Relaxed structures from a DFT study of Rh on Zn's site in ZnO (P63mc); neutral

They can include metastable forms, forms that only their symmetry keeps from distorting, and reference structures, such as a clean host or a free molecule. Many lattices were held, and may come from another functional.

A supercell with the defect (36 O, 1 Rh and 35 Zn atoms, net moment 3 μB), relaxed in r2SCAN:
72
Lattice="9.7223 0 0 4.8612 8.4198 0 0 0 10.4402" pbc="T T T"
Zn 3.264 1.88 0.005
Zn 6.465 1.88 0.005
Rh 9.725 1.874 0.002
Zn 8.09 4.695 0.005
Zn 11.361 4.695 0.005
Zn 6.489 7.467 0.005
Zn 12.961 7.466 0.005
O 3.238 1.87 1.983
O 6.479 1.87 1.983
O 4.858 4.676 1.977
O 8.099 4.676 1.983
O 11.34 4.676 1.984
O 6.479 7.483 1.983
O 9.719 7.483 1.972
O 12.96 7.483 1.983
O 9.72 1.87 2.149
Zn 1.639 0.921 2.64
Zn 4.858 0.929 2.606
Zn 8.077 0.921 2.64
Zn 3.239 3.74 2.609
Zn 6.477 3.74 2.609
Zn 9.719 3.766 2.64
Zn 4.857 6.545 2.609
Zn 8.102 6.549 2.606
Zn 11.335 6.549 2.606
O 1.633 0.932 4.62
O 4.864 0.934 4.582
O 8.095 0.932 4.619
O 3.247 3.746 4.585
O 6.48 3.746 4.585
O 9.725 3.756 4.62
O 4.864 6.546 4.585
O 8.108 6.552 4.583
O 11.342 6.553 4.583
Zn 3.255 1.879 5.217
Zn 6.475 1.879 5.217
Zn 9.726 1.873 5.209
Zn 4.865 4.68 5.225
Zn 8.096 4.686 5.218
Zn 11.357 4.687 5.218
Zn 6.486 7.475 5.218
Zn 9.726 7.487 5.221
Zn 12.966 7.475 5.217
O 3.249 1.878 7.191
O 6.467 1.877 7.191
O 9.72 1.869 7.204
O 4.858 4.676 7.203
O 8.086 4.681 7.192
O 11.353 4.682 7.192
O 6.477 7.468 7.191
O 9.719 7.482 7.199
O 12.962 7.468 7.191
Zn 1.63 0.925 7.788
Zn 4.857 0.932 7.833
Zn 8.086 0.925 7.788
Zn 3.238 3.74 7.831
Zn 6.477 3.74 7.83
Zn 9.719 3.754 7.788
Zn 4.857 6.545 7.83
Zn 8.098 6.546 7.833
Zn 11.338 6.546 7.833
O 1.742 0.869 9.751
O 4.863 0.936 9.808
O 7.984 0.868 9.75
O 3.245 3.745 9.813
O 6.482 3.745 9.813
O 9.725 3.882 9.751
O 4.863 6.549 9.813
O 8.105 6.552 9.808
O 11.343 6.552 9.808
Zn 4.864 4.68 10.438
Zn 9.725 7.487 10.429

A supercell with the defect (96 O, 1 Rh and 95 Zn atoms, net moment 3 μB), relaxed in r2SCAN:
192
Lattice="12.9631 0 0 6.4815 11.2264 0 0 0 15.6603" pbc="T T T"
Zn 3.274 1.878 0.005
Zn 6.482 1.877 0.003
Zn 9.691 1.878 0.005
Zn 4.865 4.681 -0.001
Zn 8.1 4.681 -0.001
Zn 11.323 4.703 0.004
Zn 14.605 4.703 0.004
Zn 6.482 7.482 -0.001
Zn 9.719 7.483 0.002
Zn 16.208 7.483 0.002
Zn 8.114 10.261 0.005
Zn 17.814 10.261 0.005
O 3.243 1.871 1.984
O 6.481 1.873 1.984
O 9.718 1.871 1.984
O 4.859 4.676 1.981
O 8.103 4.676 1.981
O 11.341 4.679 1.983
O 14.585 4.679 1.983
O 6.481 7.486 1.981
O 9.72 7.483 1.984
O 12.962 7.483 1.979
O 16.205 7.483 1.984
O 8.103 10.288 1.984
O 11.341 10.291 1.979
O 14.584 10.291 1.979
O 17.822 10.288 1.984
O 12.962 1.87 2.139
Zn 1.641 0.923 2.636
Zn 4.864 0.933 2.612
Zn 8.097 0.933 2.612
Zn 11.32 0.922 2.637
Zn 3.24 3.741 2.615
Zn 6.481 3.743 2.61
Zn 9.722 3.741 2.615
Zn 12.963 3.766 2.636
Zn 4.862 6.547 2.609
Zn 8.099 6.547 2.609
Zn 11.342 6.552 2.611
Zn 14.583 6.552 2.611
Zn 6.481 9.355 2.615
Zn 9.725 9.352 2.612
Zn 12.962 9.355 2.604
Zn 16.2 9.352 2.612
O 1.631 0.93 4.617
O 4.863 0.936 4.591
O 8.101 0.936 4.592
O 11.333 0.929 4.617
O 3.242 3.743 4.595
O 6.482 3.743 4.59
O 9.723 3.743 4.595
O 12.964 3.754 4.617
O 4.862 6.549 4.589
O 8.102 6.549 4.589
O 11.342 6.55 4.591
O 14.585 6.55 4.591
O 6.482 9.355 4.595
O 9.723 9.354 4.592
O 12.964 9.355 4.585
O 16.204 9.354 4.592
Zn 3.248 1.873 5.23
Zn 6.482 1.873 5.219
Zn 9.717 1.873 5.23
Zn 12.964 1.871 5.211
Zn 4.864 4.679 5.219
Zn 8.101 4.679 5.219
Zn 11.339 4.682 5.229
Zn 14.589 4.682 5.229
Zn 6.482 7.483 5.219
Zn 9.722 7.484 5.219
Zn 12.964 7.486 5.217
Zn 16.206 7.484 5.219
Zn 8.104 10.285 5.23
Zn 11.345 10.29 5.217
Zn 14.583 10.29 5.217
Zn 17.824 10.285 5.23
O 3.243 1.871 7.209
O 6.481 1.872 7.199
O 9.719 1.871 7.209
O 12.962 1.871 7.2
O 4.863 4.678 7.199
O 8.099 4.678 7.199
O 11.34 4.679 7.209
O 14.585 4.679 7.209
O 6.481 7.481 7.199
O 9.72 7.483 7.199
O 12.962 7.485 7.197
O 16.204 7.483 7.199
O 8.102 10.288 7.209
O 11.343 10.289 7.197
O 14.581 10.289 7.197
O 17.823 10.288 7.209
Zn 1.618 0.936 7.827
Zn 4.864 0.932 7.828
Zn 8.098 0.932 7.828
Zn 11.343 0.936 7.827
Zn 3.244 3.744 7.827
Zn 6.481 3.741 7.83
Zn 9.718 3.744 7.828
Zn 12.962 3.74 7.827
Zn 4.86 6.548 7.83
Zn 8.101 6.548 7.83
Zn 11.342 6.552 7.828
Zn 14.582 6.552 7.828
Zn 6.481 9.35 7.828
Zn 9.725 9.353 7.828
Zn 12.962 9.355 7.83
Zn 16.2 9.353 7.828
O 1.621 0.936 9.811
O 4.866 0.933 9.807
O 8.099 0.933 9.807
O 11.343 0.936 9.811
O 3.246 3.745 9.806
O 6.482 3.743 9.81
O 9.718 3.746 9.806
O 12.964 3.742 9.811
O 4.862 6.549 9.81
O 8.102 6.549 9.81
O 11.344 6.554 9.807
O 14.583 6.554 9.807
O 6.482 9.351 9.806
O 9.728 9.354 9.807
O 12.964 9.356 9.809
O 16.2 9.354 9.807
Zn 3.247 1.874 10.425
Zn 6.482 1.872 10.439
Zn 9.717 1.874 10.425
Zn 12.964 1.871 10.437
Zn 4.864 4.679 10.441
Zn 8.101 4.679 10.441
Zn 11.339 4.682 10.425
Zn 14.589 4.682 10.425
Zn 6.482 7.483 10.442
Zn 9.723 7.484 10.438
Zn 12.964 7.486 10.44
Zn 16.205 7.485 10.438
Zn 8.104 10.286 10.426
Zn 11.345 10.291 10.44
Zn 14.583 10.291 10.44
Zn 17.824 10.286 10.426
O 3.251 1.878 12.404
O 6.481 1.873 12.418
O 9.711 1.878 12.404
O 12.962 1.871 12.428
O 4.863 4.679 12.422
O 8.099 4.679 12.422
O 11.331 4.683 12.404
O 14.594 4.684 12.404
O 6.481 7.482 12.422
O 9.72 7.483 12.417
O 12.962 7.484 12.42
O 16.205 7.483 12.417
O 8.101 10.278 12.404
O 11.342 10.291 12.42
O 14.583 10.291 12.42
O 17.824 10.278 12.404
Zn 1.636 0.926 13.011
Zn 4.862 0.936 13.048
Zn 8.1 0.936 13.048
Zn 11.325 0.926 13.011
Zn 3.24 3.742 13.045
Zn 6.481 3.741 13.049
Zn 9.721 3.742 13.045
Zn 12.963 3.761 13.011
Zn 4.859 6.549 13.048
Zn 8.102 6.549 13.048
Zn 11.341 6.549 13.047
Zn 14.584 6.549 13.047
Zn 6.481 9.355 13.045
Zn 9.722 9.354 13.047
Zn 12.962 9.355 13.05
Zn 16.203 9.354 13.047
O 1.75 0.863 14.975
O 4.88 0.934 15.027
O 8.084 0.934 15.027
O 11.215 0.862 14.975
O 3.244 3.745 15.029
O 6.482 3.745 15.031
O 9.72 3.744 15.03
O 12.964 3.89 14.975
O 4.864 6.549 15.031
O 8.1 6.549 15.031
O 11.336 6.566 15.027
O 14.591 6.566 15.027
O 9.734 9.342 15.027
O 16.193 9.342 15.027
O 6.482 9.354 15.03
O 12.964 9.356 15.03
Rh 12.964 1.871 15.648
Zn 12.964 7.485 15.655
Zn 11.344 10.291 15.655
Zn 14.584 10.291 15.655

A supercell with the defect (36 O, 1 Rh and 35 Zn atoms, net moment 3 μB), relaxed in HSE06 with r2SCAN's correction to the forces for the k-mesh:
72
Lattice="9.7644 0 0 4.8822 8.4562 0 0 0 10.4873" pbc="T T T"
Zn 3.278 1.884 0.003
Zn 6.492 1.884 0.003
Rh 9.767 1.882 -0.001
Zn 8.126 4.716 0.003
Zn 11.408 4.716 0.003
Zn 6.518 7.499 0.003
Zn 13.014 7.499 0.003
O 3.253 1.877 1.992
O 6.509 1.877 1.992
O 4.88 4.696 1.986
O 8.135 4.697 1.993
O 11.39 4.697 1.993
O 6.508 7.516 1.993
O 9.762 7.515 1.983
O 13.017 7.517 1.993
O 9.764 1.88 2.141
Zn 4.88 0.934 2.617
Zn 3.253 3.757 2.619
Zn 6.506 3.757 2.619
Zn 4.879 6.574 2.619
Zn 8.137 6.577 2.617
Zn 11.386 6.578 2.618
Zn 1.645 0.927 2.652
Zn 8.117 0.928 2.651
Zn 9.762 3.78 2.652
O 1.638 0.936 4.64
O 4.884 0.938 4.604
O 8.13 0.936 4.64
O 3.26 3.762 4.606
O 6.508 3.762 4.606
O 9.766 3.771 4.64
O 4.884 6.574 4.606
O 8.141 6.58 4.604
O 11.391 6.58 4.605
Zn 3.267 1.886 5.241
Zn 6.502 1.886 5.24
Zn 9.767 1.882 5.236
Zn 4.885 4.7 5.246
Zn 8.13 4.706 5.241
Zn 11.404 4.706 5.241
Zn 6.512 7.507 5.241
Zn 9.767 7.519 5.243
Zn 13.022 7.508 5.24
O 3.264 1.886 7.224
O 6.497 1.885 7.224
O 9.763 1.879 7.24
O 4.88 4.696 7.236
O 8.122 4.702 7.225
O 11.402 4.702 7.225
O 6.505 7.502 7.225
O 9.762 7.515 7.232
O 13.018 7.502 7.224
Zn 1.639 0.929 7.826
Zn 8.121 0.93 7.825
Zn 9.762 3.773 7.826
Zn 4.879 0.936 7.866
Zn 3.253 3.756 7.866
Zn 6.506 3.756 7.865
Zn 4.879 6.574 7.866
Zn 8.134 6.575 7.866
Zn 11.388 6.576 7.866
O 1.736 0.878 9.802
O 8.032 0.879 9.801
O 9.766 3.885 9.803
O 4.884 0.938 9.852
O 3.257 3.76 9.858
O 6.51 3.76 9.858
O 4.883 6.577 9.858
O 8.14 6.579 9.853
O 11.391 6.58 9.852
Zn 4.885 4.7 10.485
Zn 9.766 7.518 10.477

A supercell with the defect (36 O, 1 Rh and 35 Zn atoms, net moment 3 μB), relaxed in PBEsol with r2SCAN's correction to the forces for the k-mesh:
72
Lattice="9.708 0 0 4.854 8.4074 0 0 0 10.449" pbc="T T T"
Zn 3.254 1.879 0.006
Zn 6.462 1.879 0.006
Rh 9.712 1.872 0.02
Zn 4.858 4.674 0.001
Zn 8.081 4.683 0.006
Zn 11.343 4.683 0.006
Zn 6.477 7.461 0.006
Zn 12.947 7.461 0.006
O 3.234 1.866 1.982
O 6.468 1.866 1.982
O 4.851 4.668 1.978
O 8.086 4.669 1.982
O 11.324 4.669 1.982
O 6.469 7.47 1.982
O 9.705 7.471 1.973
O 12.941 7.47 1.982
O 9.705 1.866 2.138
Zn 1.637 0.917 2.638
Zn 4.85 0.927 2.611
Zn 8.063 0.917 2.638
Zn 3.233 3.734 2.614
Zn 6.467 3.734 2.614
Zn 9.704 3.76 2.638
Zn 4.85 6.534 2.614
Zn 8.09 6.538 2.611
Zn 11.319 6.538 2.611
O 1.632 0.931 4.616
O 4.857 0.933 4.586
O 8.082 0.931 4.616
O 3.242 3.741 4.588
O 6.472 3.741 4.588
O 9.711 3.751 4.616
O 4.857 6.538 4.588
O 8.096 6.543 4.586
O 11.326 6.543 4.586
Zn 3.249 1.876 5.225
Zn 6.467 1.876 5.225
Zn 9.712 1.872 5.207
Zn 4.858 4.674 5.23
Zn 8.085 4.68 5.225
Zn 11.339 4.68 5.225
Zn 6.477 7.466 5.225
Zn 9.712 7.476 5.228
Zn 12.947 7.466 5.225
O 3.243 1.873 7.198
O 6.459 1.873 7.198
O 9.705 1.866 7.197
O 4.851 4.668 7.206
O 8.076 4.673 7.198
O 11.334 4.673 7.198
O 6.468 7.459 7.198
O 9.705 7.471 7.205
O 12.942 7.459 7.198
Zn 1.622 0.926 7.798
Zn 4.85 0.93 7.843
Zn 8.078 0.926 7.798
Zn 3.233 3.734 7.838
Zn 6.467 3.734 7.838
Zn 9.704 3.742 7.798
Zn 4.85 6.535 7.838
Zn 8.087 6.536 7.843
Zn 11.322 6.536 7.843
O 1.723 0.878 9.762
O 4.857 0.937 9.818
O 7.991 0.878 9.762
O 3.241 3.74 9.818
O 6.473 3.74 9.818
O 9.711 3.857 9.762
O 4.857 6.539 9.818
O 8.093 6.542 9.818
O 11.329 6.542 9.818
Zn 9.712 7.476 10.441
